Computed values

Within r2SCAN meta-GGA, ordered Ga<sub>0.5</sub>Al<sub>0.5</sub>Bi in Pmm2 (ε<sub>biax</sub> = -1.5% in the (001) plane) is found to have a unit cell dimension a of 4.441 angstrom, a cell parameter along the b axis of 4.441 angstrom, a unit-cell edge length c of 19.26 angstrom, a ρ<sub>calc</sub> of 6.749 g cm⁻³, an average nearest-neighbor distance of 2.739 angstrom and a shortest Ga–X distance (X in the first shell) of 2.736 angstrom.
Within r2SCAN meta-GGA, Au<sub>9</sub>InSn<sub>2</sub> in P-6m2 (ε<sub>biax</sub> = -1.5% in the (0001) plane) is found to have a unit cell dimension a of 3.538 angstrom, a unit-cell edge length c of 22.76 angstrom, a ρ<sub>calc</sub> of 14.30 g cm⁻³, an average nearest-neighbor distance of 2.782 angstrom, a shortest Sn–X distance (X in the first shell) of 2.804 angstrom and a first-shell Sn bond distance (max.) of 2.807 angstrom.
HgIn<sub>4</sub>Sb<sub>4</sub>S in R3m was studied in r2SCAN meta-GGA, where its unit cell dimension a equals 4.591 angstrom, its unit-cell edge length c equals 55.26 angstrom, its ρ<sub>calc</sub> equals 5.823 g cm⁻³ and its average nearest-neighbor distance equals 2.738 angstrom.
Within DFT (PBEsol), SmCoSi in P4/nmm (at 3 GPa) is found to have a unit cell dimension a of 3.846 angstrom, a unit-cell edge length c of 6.880 angstrom, a ρ<sub>calc</sub> of 7.746 g cm⁻³, an average nearest-neighbor distance of 2.494 angstrom, a shortest Si–X distance (X in the first shell) of 2.263 angstrom and a first-shell Si bond distance (max.) of 2.263 angstrom. When SmCoSi (PbFCl type, P4/nmm) at ambient pressure is measured, a = 4.01, c = 6.776 Å.
Nb3Ru2Mo2 in R-3m was studied in r2SCAN meta-GGA, where its unit cell dimension a equals 4.449 angstrom, its unit-cell edge length c equals 19.49 angstrom, its ρ<sub>calc</sub> equals 10.03 g cm⁻³ and its average nearest-neighbor distance equals 2.721 angstrom.
Ca<sub>2</sub>LuPt<sub>7</sub>P<sub>3</sub> in I-4m2 was studied in DFT (PBEsol), where its unit cell dimension a equals 4.040 angstrom, its unit-cell edge length c equals 27.11 angstrom, its ρ<sub>calc</sub> equals 12.86 g cm⁻³ and its average nearest-neighbor distance equals 2.522 angstrom.
Hf<sub>3</sub>In<sub>2</sub> in R-3m (under 1 GPa) was studied in r2SCAN meta-GGA, where its unit cell dimension a equals 4.930 angstrom, its unit-cell edge length c equals 15.25 angstrom, its ρ<sub>calc</sub> equals 11.87 g cm⁻³, its average nearest-neighbor distance equals 2.953 angstrom, its shortest In–X distance (X in the first shell) equals 2.878 angstrom and its first-shell In bond distance (max.) equals 3.601 angstrom.
Within r2SCAN+D3(BJ), C<sub>4</sub>H<sub>3</sub>BrN<sub>2</sub> in P2<sub>1</sub>/c (under 3 GPa) is found to have a unit cell dimension a of 5.929 angstrom, a cell parameter along the b axis of 11.88 angstrom, a unit-cell edge length c of 6.477 angstrom, a ρ<sub>calc</sub> of 2.535 g cm⁻³, an average nearest-neighbor distance of 1.242 angstrom and a shortest H–X distance (X in the first shell) of 1.081 angstrom. As measured, C4H3BrN2 (P21/c) has a = 6.137 Å (single crystal, 193 K, single-crystal X-ray diffraction, on the paper's own axes).